Experimentally, Ag (Fm-3m) at ambient pressure has a volume of 17.05 Å³/atom (293 K, diffraction). Within PBEsol, Ag (space group Fm-3m) (under 2 GPa pressure) is found to have an atomic volume of 16.4 Å³/atom.
Within PET-OMat-S (machine-learned potential), HgSnSeTe (space group Pmm2) (uniaxial strain ε = +4.5% along [010]) is found to have an atomic volume of 30.9 Å³/atom.
ZnMgO2 (space group Pmc2_1) was studied in rigid-ion Morse (force field), where its atomic volume equals 11.8 Å³/atom.
ScNbO4 (space group P-4m2) was studied in MS2, where its atomic volume equals 10.7 Å³/atom.
As measured, InLiF4 (Pbcn) at ambient pressure has a volume of 11.54 Å³/atom (diffraction). InLiF4 (space group R-3m) (under 2.5 GPa pressure) was studied in PET-OMAD-S+D3(BJ) (machine-learned potential), where its atomic volume equals 11.0 Å³/atom.
Within PET-OMAD-S+D3(BJ) (machine-learned potential), InScN2 (space group R-3m) is found to have an atomic volume of 11.6 Å³/atom.
Ni3Co3Mg2C2 (space group P-4m2) was studied in PBEsol, where its atomic volume equals 10.5 Å³/atom.
Within PBE, Sn8AuSb (space group C222) (biaxial ε_∥ = -1.6%, (001) plane) is found to have an atomic volume of 28.0 Å³/atom.